{"compound": "Zn4BeSSe4", "space_group": "R3m", "method": "DD-r2SCANH", "computed bandgap energy [eV]": 3.25}
{"compound": "GaCo2Zn", "space_group": "Fm-3m", "method": "DFT-r2SCAN", "softest optical mode frequency at q = 0 (negative if unstable) [cm⁻¹]": 223.3}
{"compound": "AlAg4Y", "space_group": "F-43m", "system": "lattice fixed to that of YAg4In", "method": "DFT-PBEsol", "remark": "doubtful", "electrical resistivity at 300 K [μΩ-cm]": 78.9}
{"compound": "Ba3Sr2N2S2", "space_group": "Cm", "method": "DFT-PBEsol", "remark": "doubtful", "hole effective mass (harmonic mean over directions) [m_0]": 2.400}
{"compound": "Cu2ZrSc3", "space_group": "P4/mmm", "method": "SG4", "V/N [Å³/atom]": 18.7}
{"compound": "Pt3YP", "space_group": "P4mm", "system": "(001) in-plane biaxial strain of -1%", "method": "MS-PBEl", "V/N [Å³/atom]": 16.9}
{"compound": "Tl2NaRbSi2", "space_group": "P4mm", "method": "SCAN", "remark": "doubtful", "average DOS within approximately ±0.2 eV of the Fermi level [states/eV per atom]": 0.234}
{"compound": "PtTiSi", "space_group": "F-43m", "system": "under biaxial strain of +3% in the (110) plane, other dimensions fixed", "method": "PET-MAD-S 1.6 (machine-learned potential)", "elastic strain energy [meV per atom]": 37.32, "half-trace of the in-plane stress tensor (compression negative) [GPa]": 10.83}
{"compound": "Mg2SO", "space_group": "Cmmm", "method": "DFT-r2SCAN", "formation energy from the elements [eV atom⁻¹]": -2.16}
{"compound": "Be4SiGe", "space_group": "R-3m", "method": "DFT-r2SCAN", "V/N [Å³/atom]": 12.6}
{"compound": "MgBa4Te5", "space_group": "R-3m", "method": "TASK", "computed bandgap energy [eV]": 2.75}
{"compound": "NbAg3S3Se", "space_group": "R3m", "method": "DFT-HSE06", "effective mass of electrons [m_0]": 1.24}
{"compound": "SnSi7C8", "space_group": "R3m", "method": "DFT-r2SCAN", "V/N [Å³/atom]": 11.0}
{"compound": "Zr2PN", "space_group": "P4/mmm", "method": "DFT-PBEsol", "transverse wave speed c_T in a polycrystalline solid [km/s]": 4.089, "θ_D from the mean sound velocity [K]": 548.1}
{"compound": "Nb2InK3O8", "space_group": "P-3m1", "method": "MACE-MPA-0 (machine-learned potential)", "formation energy from the elements [eV atom⁻¹]": -2.32}
{"compound": "AlInPd2", "space_group": "P4/mmm", "method": "DFT-HSE06", "remark": "doubtful: it includes the strain energy of another functional's geometry", "formation energy from the elements [eV atom⁻¹]": -0.89}
{"compound": "TaCsOBr2Cl2", "space_group": "C2", "method": "DFT-r2SCAN", "average high-frequency dielectric constant": 3.491, "isotropically averaged refractive index n(λ → ∞)": 1.868}
{"compound": "3R-MoSSe", "space_group": "R3m", "system": "at 4 GPa", "method": "HSE06+D3(BJ)", "computed minimum vertical band gap [eV]": 2.329}
{"compound": "AgAu2SrGe", "space_group": "Imm2", "method": "DFT-PBEsol", "speed of sound (longitudinal, polycrystalline) [km/s]": 3.186, "transverse wave speed c_T in a polycrystalline solid [km/s]": 1.292, "θ_D from the mean sound velocity [K]": 156.7}
{"compound": "Mg3Y3RhSi2", "space_group": "P-62m", "method": "PET-OMat-S (machine-learned potential)", "bulk modulus B [GPa]": 74}
{"compound": "AuGeBi", "space_group": "P3m1", "method": "DFT-r2SCAN", "remark": "without LO-TO splitting", "top zone-centre optical mode [cm⁻¹]": 153}
{"compound": "HfCu2Ba2Se3S2", "space_group": "C2/m", "method": "SOGGA", "V/N [Å³/atom]": 22.5}
{"compound": "Cu2HgSiSe4", "space_group": "I-42m", "system": "-1.5% biaxial strain in the (001) plane", "method": "DFT-HSE06", "remark": "without LO-TO splitting", "top zone-centre optical mode [cm⁻¹]": 431}
{"compound": "ScYF6", "space_group": "Fm-3m", "system": "lattice fixed to that of YGaF6", "method": "DFT-HSE06", "mean nearest-neighbor separation [angstrom]": 1.979, "Sc-site bond length averaged over the 6 nearest neighbours [angstrom]": 1.962}
{"compound": "anatase TiO2", "system": "ε_[001] = +1.6%, uniaxial", "method": "DFT-PBEsol", "softest optical mode frequency at q = 0 (negative if unstable) [cm⁻¹]": 140.1, "Tr(κ_L)/3 at 300 K [W/m·K]": 9.133, "c-axis lattice thermal conductivity at 300 K [W/m·K]": 6.272, "Tr(κ_L)/3 at 300 K with zero isotopic mass variance [W/m·K]": 9.161, "measured": "TiO2 (I41/amd): thermal conductivity 4.3 W/(m K) (film, 345 nm, along c, 295 K, time-domain thermoreflectance); TiO2 (anatase, I41/amd): thermal conductivity 5.7 W/(m K) (300 nm polycrystalline sputtered film, through-thickness, electrical conductivity below 3 S/m, pulsed light heating thermoreflectance)"}
{"compound": "TaTl3Te4", "space_group": "I-43m", "method": "DFT-PBEsol", "softest optical mode frequency at q = 0 (negative if unstable) [cm⁻¹]": 21.88, "Δn (n_e − n_o)": 0.000}
{"compound": "Al2AuZr", "space_group": "P4/mmm", "method": "DFT-PBEsol", "elastic stiffness coefficient c13 [GPa]": 86.82, "elastic stiffness coefficient c33 [GPa]": 194.3, "elastic stiffness coefficient c44 [GPa]": 77.63, "isotropic Poisson ratio (VRH)": 0.275, "speed of sound (longitudinal, polycrystalline) [km/s]": 5.157, "transverse wave speed c_T in a polycrystalline solid [km/s]": 2.874}
{"compound": "Co4CuFeSc2C2", "space_group": "I4/mmm", "system": "under an applied pressure of 2 GPa", "method": "DFT-r2SCAN", "remark": "without LO-TO splitting", "top zone-centre optical mode [cm⁻¹]": 716}
{"compound": "Al3NPAs", "space_group": "P3m1", "method": "DFT-HSE06", "formation energy from the elements [eV atom⁻¹]": -0.57}
{"compound": "Hg5CdS4Te2", "space_group": "P3m1", "system": "ε_[11-20] = +2%, uniaxial", "method": "DFT-PBEsol", "V/N [Å³/atom]": 28.2}
{"compound": "BaSrZnAsSb", "space_group": "Pm", "method": "DFT-r2SCAN", "effective mass of electrons [m_0]": 0.63}
{"compound": "CdPd2Zr", "space_group": "Fm-3m", "system": "lattice fixed to that of ZrPd2In", "method": "DFT (LDA)", "average DOS within approximately ±0.2 eV of the Fermi level [states/eV per atom]": 0.636, "average Fermi velocity [10⁵ m/s]": 5.007}